Computed values

We ran HSE on AgCuCl2 (P3m1) and found that its theoretical band gap is 2.04 eV.
We ran rigid-ion Morse (force field) on SnGe$_2$SiO$_8$ (P$\bar{1}$) and found that its volume is 9.7 Å³ per atom.
We ran r²SCAN on Al$_4$Sb$_3$As (P$\bar{4}$3m) and found that its energy of formation is -0.32 eV per atom.
We ran GGA-PBE on the GeSiO$_4$ (010) surface (Cmmm) (15.3 Å thick layer) and found that its ionization potential is 7.83 eV.
We ran GGA-PBEsol on RuIrZnSn (P4mm) and found that its bulk modulus is 213 GPa.
As measured, MoSe2 (R3m) has an optical gap of 1.54 eV (nanostructure, 1 layer, photoluminescence). When a two-dimensional (2D) nanosheet of 3R-molybdenum(IV) selenide (1-layer) is calculated with r2SCAN+D3(BJ), the theoretical band gap is 1.57 eV.
We ran r²SCAN on the (11-20) surface of β-NaS (P63/mmc) (8.9 Å film) and found that its mean distance to the nearest neighbour is 2.449 Å, its distance between the film's outermost nuclei is 6.740 Å and its shortest distance between two atoms is 2.146 Å.
When Ge$_2$SnSi$_3$N$_8$ (C2) is calculated with SevenNet-l3i5 (machine-learned potential), the shear modulus (Hill average) is 95.38 GPa, the Young's modulus (Hill average) is 247.6 GPa, the highest zone-centre vibration of the computed cell is 924.7 cm⁻¹, the energy of mixing from GeSi2N4 and GeSn2N4 in the I-42d structure is 60.13 meV/atom, the Poisson's ratio (Hill average) is 0.298 and the Vickers hardness (empirical estimate) is 14.40 GPa.